Compound; Space group; System; lab value; Functional; Result
TiMo₂; I4/mmm, tetragonal; -; -; PBE; lowest optical phonon at the zone centre (negative if imaginary) 215.0 cm⁻¹
YGaN2; P-4m2; -2% biaxial strain in the (001) plane; -; LDA; hole mass (harmonic mean over directions) 1.313 m_e
BN; F-43m; +0.5% biaxial strain in the (111) plane; unstrained BN (zinc blende, F-43m): bulk modulus 395 GPa (single crystal, 295 K, x-ray diffraction in diamond anvil cell); PBEsol; bulk modulus 373 GPa
α-LiAlO2; R-3m; at 3 GPa; LiAlO2 (P41212) at ambient pressure: volume 10.52 Å³/atom (diffraction); rSCAN; volume 8 Å³ per atom